Computed values

## Li₂CoCl₄ (space group Cmmm, No. 65), +1.6% uniaxial strain along [100]
DFT (PBE) results
maximum spin magnetic moment on a single atom: 2.548 μ_B
energy difference ΔE with respect to the unstrained lattice: 0.523 meV/atom
axial stress under uniaxial loading (tensile positive): 0.520 GPa
measured: unstrained Li2CoCl4 (Cmmm): ordered moment 2.1 μB (for Co, 1.5 K, zero-field neutron powder diffraction)

## MgAl2ZrO6 (space group P4/mmm)
SCAN results
G_H: 123.9 GPa
Hill Young's modulus E_H: 313.2 GPa
second-order elastic constant C11: 440.8 GPa
second-order elastic constant C12: 112.7 GPa
second-order elastic constant C13: 122.3 GPa

## lanarkite-type Pb₂MoO₅, +1% uniaxial strain along [100]
optB88-vdW results
energy difference ΔE with respect to the unstrained lattice: 0.333 meV/atom
axial stress under uniaxial loading (tensile positive): 0.387 GPa

## NaTiMn₂F₁₀ (space group Fdd2, No. 43)
PBE+U results
maximum spin magnetic moment on a single atom: 4.310 μ_B

## fcc Au
r2SCAN+D3(BJ) results
electronic density of states near the Fermi level (within about 0.2 eV): 0.268 states/eV per atom
⟨v_F⟩: 14.33 10⁵ m/s

## InGaAlP₃ (space group Imm2, No. 44)
DFT-LDA results
average electron effective mass: 0.15 m_e

## hexagonal graphite (C), -1.6% biaxial strain in the (0001) plane
rev-vdW-DF2 results
minimum optical phonon frequency ω_min at the Γ point (imaginary modes negative): 47.74 cm⁻¹

## WMoSeTe₃ (space group P3m1, No. 156), -1% biaxial strain in the (0001) plane
DFT-LDA results
calculated band gap: 0.6 eV

## SnCdSSe, sheet, +1.6% biaxial strain in its plane
DFT-LDA results
remark: without LO-TO splitting
highest phonon wavenumber at q = 0 (without LO–TO splitting): 257 cm⁻¹

## TiMoAl₆ (space group P4/mmm, No. 123), -2.4% biaxial strain in the (001) plane
DFT-LDA results
mean atomic volume: 14 A^3/atom

## FeBr₂, sheet
DFT (PBEsol) results
spin polarization near the Fermi level: -100 %
maximum spin magnetic moment on a single atom: 3.499 μ_B

## Ta₂NbC₃ (space group I4/mmm, No. 139)
PET-OMat-S (machine-learned potential) results
G_H: 175.4 GPa
Hill Young's modulus E_H: 441.3 GPa
second-order elastic constant C11: 531.1 GPa
second-order elastic constant C12: 246.1 GPa
second-order elastic constant C13: 141.7 GPa
second-order elastic constant C33: 615.4 GPa